Calculated properties

Within r2SCAN, palladium [Fm-3m] is found to have an electron-phonon coupling constant λ of 0.394 and an electrons' mean free path at 300 K of 7.810 nm.
CsCl-type ScAg (at 7.5 GPa) was studied in r2SCAN, where its electron-phonon coupling constant λ equals 0.365 and its electrons' mean free path at 300 K equals 5.699 nm.
Within r2SCAN, Al [Fm-3m] (at 5 GPa) is found to have an electron-phonon coupling constant λ of 0.314 and an electrons' mean free path at 300 K of 34.11 nm. In experiments on Al (Fm-3m) at ambient pressure, the electron–phonon coupling constant is 0.4.
Within PBEsol, B2 GaRu [Pm-3m] is found to have an electron-phonon coupling constant λ of 0.568 and an electrons' mean free path at 300 K of 5.584 nm.
Within PBEsol, MoCo2Al [P4/mmm] (remark: doubtful) is found to have an electron-phonon coupling constant λ of 0.173.
rock-salt HfC [Fm-3m] was studied in r2SCAN, where its electron-phonon coupling constant λ equals 0.189 and its electrons' mean free path at 300 K equals 24.90 nm.
Within PBEsol, WC-type NbN [P-6m2] (+2% biaxial strain in the (11-20) plane) (remark: doubtful) is found to have an electron-phonon coupling constant λ of 0.090 and an electrons' mean free path at 300 K of 24.70 nm. Measurements on unstrained NbN (phase not stated) find an electron–phonon coupling constant of 0.95 (femtosecond pump-probe reflectivity).
Within PBEsol, Pt [Fm-3m] is found to have an electron-phonon coupling constant λ of 0.549 and an electrons' mean free path at 300 K of 5.828 nm. When it is measured, the electron–phonon coupling constant is 0.6 (empirical, from tunnelling, Tc and specific heat).
TaV [Pm-3m] was studied in r2SCAN, where its electron-phonon coupling constant λ equals 1.272 and its electrons' mean free path at 300 K equals 2.101 nm. Experiment gives Ta0.5V0.5 (alloy, Im-3m) an electron–phonon coupling constant of 0.558 (by McMillan's formula, McMillan formula).
Within PBEsol, RuB2-type osmium diboride (+1.2% biaxial strain in the (010) plane) is found to have an electron-phonon coupling constant λ of 0.474 and an electrons' mean free path at 300 K of 6.557 nm. Experiment gives unstrained OsB2 (Pmmn) an electron–phonon coupling constant of 0.5 (by McMillan's formula, inverted McMillan formula).
cubic Laves phase yttrium dialuminide was studied in r2SCAN, where its electron-phonon coupling constant λ equals 0.351 and its electrons' mean free path at 300 K equals 7.637 nm.
fcc iridium [Fm-3m] was studied in r2SCAN, where its electron-phonon coupling constant λ equals 0.430 and its electrons' mean free path at 300 K equals 8.494 nm. When it is measured, the electron–phonon coupling constant is 0.34 (by McMillan's formula, from Tc and Debye temperature with mu* = 0.13).
B2 RuAl [Pm-3m] was studied in r2SCAN, where its electron-phonon coupling constant λ equals 0.389 and its electrons' mean free path at 300 K equals 8.758 nm.
B2 MgSc [Pm-3m] was studied in r2SCAN, where its electron-phonon coupling constant λ equals 0.314 and its electrons' mean free path at 300 K equals 5.414 nm.
Within r2SCAN, C15 LaRh2 [Fd-3m] is found to have an electron-phonon coupling constant λ of 0.323 and an electrons' mean free path at 300 K of 6.676 nm.
face-centered cubic gold (+3% biaxial strain in the (110) plane, other dimensions held) was studied in r2SCAN, where its electron-phonon coupling constant λ equals 0.328 and its electrons' mean free path at 300 K equals 18.87 nm. Experimentally, unstrained Au (Fm-3m) has an electron–phonon coupling constant of 0.13 (femtosecond pump-probe reflectivity).
rock salt yttrium monoarsenide was studied in PBEsol, where its electron-phonon coupling constant λ equals 0.109 and its electrons' mean free path at 300 K equals 28.93 nm.
1T-LiTiS2 [P-3m1] (-0.8% biaxial strain in the (11-20) plane) was studied in PBEsol, where its electron-phonon coupling constant λ equals 0.691 and its electrons' mean free path at 300 K equals 2.030 nm.
body-centered cubic molybdenum (+1.5% shear strain between [001] and [110]) was studied in PBEsol, where its electron-phonon coupling constant λ equals 0.430 and its electrons' mean free path at 300 K equals 12.67 nm. In the lab, unstrained Mo (Im-3m) shows an electron–phonon coupling constant of 0.41 (by McMillan's formula, inverted McMillan formula from Tc and the Debye temperature).
Within r2SCAN, fcc rhenium is found to have an electron-phonon coupling constant λ of 0.892 and an electrons' mean free path at 300 K of 4.104 nm. Experiment gives Re (P63/mmc) an electron–phonon coupling constant of 0.46 (by McMillan's formula, McMillan formula from Tc and Debye temperature).
W7Mo [Pm-3] was studied in r2SCAN, where its electron-phonon coupling constant λ equals 0.244 and its electrons' mean free path at 300 K equals 12.69 nm.
L12 ScIn3 was studied in PBEsol, where its electron-phonon coupling constant λ equals 0.505 and its electrons' mean free path at 300 K equals 8.300 nm.
bcc elemental rubidium (at 1.5 GPa) was studied in r2SCAN, where its electron-phonon coupling constant λ equals 0.044 and its electrons' mean free path at 300 K equals 97.46 nm.
Within PBEsol, B20 PtAl (at 6 GPa) is found to have an electron-phonon coupling constant λ of 0.146 and an electrons' mean free path at 300 K of 19.78 nm.